Task: estimate the GGA-PBE result for CsRbZrI6 (F-43m).
Answer: formation enthalpy -1.40 eV per atom

Task: estimate the GW (G₀W₀@PBE) result for ScIn2GaO6 (R3) (+2% biaxial strain in the (0001) plane).
Answer: computed bandgap 3.13 eV

Task: estimate the DFT-LDA result for MgSnS2 (P4/nmm) (at 6 GPa).
Answer: computed bandgap 0.21 eV

Q: What does r2SCAN meta-GGA give for lanthanum pyrosilicate (P21/m)?
A: The volume per atom is 14.8 A^3/atom.
In experiments on La2Si2O7 (P-1), the volume is 13.17 Å³/atom (diffraction).